Computed values

We ran DFT (r2SCAN) on the 119Sn Mössbauer effect in orthorhombic OSbSc4Sn (space group #63) and found that its δ(Sn) relative to CaSnO3 or SnO2 is 1.70 mm/s, its ΔEQ(Sn) is 0.14 mm/s, its principal component of the electric field gradient at the tin site is -1.68 ×10²¹ V/m² and its asymmetry parameter of the electric field gradient at Sn is 0.18.

In experiments on AuSe (C2/m), the formation enthalpy is -7.95 kJ/mol, or -0.0412 eV/atom (powder, 298.15 K, Knudsen effusion vapour pressure). When β-AuSe (space group #12) is calculated with DFT (r2SCAN), the formation enthalpy is -0.1 eV/atom.